Crystal	Space group	Case	Theory	Remark	Result	measured
CuPd	No. 166	pressure: 3 GPa	GGA-PBEsol	-	power reflection coefficient at 589 nm 66.47 %; refractive index at 589 nm 2.096; imaginary part of the refractive index at 589 nm 3.927; refractive index at 193 nm 1.139; imaginary part of the refractive index at 193 nm 1.668	-
Sn$_2$CoFeLa$_6$	No. 107	-1% uniaxial strain parallel to [100]	SevenNet-l3i5 (machine-learned potential)	doubtful	mean atomic volume 31.0 Å³ per atom	-
MoLiRbO$_4$	No. 159	(0001) plane strained biaxially by -0.5%	r²SCAN	doubtful	hole effective mass m$_h$* harmonically averaged over directions 3.696 m0	-
HfRuGa2	Cmcm	-	HSE	-	mean atomic volume 16.3 Å³ per atom	-
IrNiGe$_2$	No. 14	ε$_{biax}$ = -2.25% in the (001) plane, all other strains zero	GGA-PBEsol	-	DOS near E$_F$ (about ±0.4 eV) 0.321 states/eV per atom; strain energy per atom 18.26 meV per atom; ⟨σ$_∥$⟩ (tension positive) -9.441 GPa	-
RuLiS$_3$	No. 148	-	rVV10	-	power reflection coefficient at 589 nm 29.61 %; refractive index at 589 nm 1.940; imaginary part of the refractive index at 589 nm 1.543; refractive index at 193 nm 1.642; imaginary part of the refractive index at 193 nm 1.121	-
Ce2 Cu1 O4	I4/mmm	-	GGA-PBEsol	-	a 3.919 angstrom; c-axis lattice parameter 11.77 angstrom; mass density 7.495 g/cm³; mean nearest-neighbor separation 2.170 angstrom	-
scheelite-type VLuO$_4$	No. 88	+2% uniaxial strain parallel to [110]	GGA-PBEsol	-	mean atomic volume 11.3 Å³ per atom	unstrained VLuO4 (I41/amd): volume = 12.80 Å³/atom (298 K, diffraction)